DFT results

1. SnPbSe2 (space group P4/mmm, tetragonal): DFT-r2SCAN formation enthalpy -0.55 eV per atom
2. α-LiAlO2 (space group R-3m), +1.5% biaxial strain in the (0001) plane: PBE+D4 cell volume per atom 8.3 Å3/atom [experimental value: unstrained LiAlO2 (P41212): volume 10.52 Å³/atom (diffraction)]
3. CsCl-type nickel monosilicide: MACE-MPA-0 (machine-learned potential) cell volume per atom 11.1 Å3/atom [experimental value: NiSi (Pnma): volume 12.15 Å³/atom (diffraction)]
4. anatase hafnium dioxide: MACE-MPA-0 (machine-learned potential) formation enthalpy -3.73 eV per atom [experimental value: HfO2 (phase not stated): formation enthalpy -1147.7 kJ/mol, or -3.965 eV/atom]
5. Ti4SeS7, sheet, -0.75% uniaxial strain along a shortest lattice vector: GFN1-xTB (tight binding) (remark: doubtful: the cells may differ in a second way, such as a distortion that only some of them made, so their differences needn't come from the stated change) E(ε) − E(0) 0.142 meV atom⁻¹, σ2D (uniaxial, tensile positive) -0.328 N/m
6. tetragonal perovskite lead titanium oxide, (001) in-plane biaxial strain of -1%: DFT-PBEsol strain along the (001) plane normal 3.520 %
7. magnesium monoxide (space group P4_2/mnm, tetragonal): DFT-PBEsol C33 201.7 GPa, C44 44.56 GPa, νH 0.361 [experimental value: MgO (Fm-3m): Poisson's ratio 0.18 (298 K)]
8. wurtzite gallium monophosphide (space group P6_3mc, hexagonal), +2.4% uniaxial strain parallel to [11-20]: PBE0@PBE calculated Eg 2.43 eV [experimental value: GaP (wurtzite, P63mc): band gap 2.13 eV (nanostructure, 4 K)]
9. ZrWGa6 (space group C2/m, monoclinic), (010) in-plane biaxial strain of +2%: DFT-PBE cell volume per atom 16.8 Å3/atom
10. copper dichloride (space group Pnnm, orthorhombic), (010) in-plane biaxial strain of -2%: DFT (LDA) (remark: doubtful) cell volume per atom 19.2 Å3/atom [experimental value: unstrained CuCl2 (C2/m): volume 21.92 Å³/atom (diffraction)]
11. cadmium(II) telluride (space group I-4m2, tetragonal): DFT-r2SCAN calculated Eg 0.00 eV [experimental value: CdTe (F-43m): band gap 1.44 eV]
12. AlPbTe (space group R-3m, rhombohedral): DFT (LDA) cell volume per atom 30.8 Å3/atom
13. SbGaP2 (space group P3m1, trigonal): DFT-PBEsol cell volume per atom 23.9 Å3/atom
14. BiSbTe3 (space group R3m): WC (remark: doubtful: the gap is so narrow that the bands may be crossed or inverted) calculated Eg 0.05 eV
15. Sn3Sb (space group Pmmm, orthorhombic): DFT (LDA) (remark: doubtful) average vF 9.411 10⁵ m/s
16. Pb4SeTe3 (space group R-3m, rhombohedral), (0001) in-plane biaxial strain of +2.4%: DFT-PBEsol calculated Eg 0.30 eV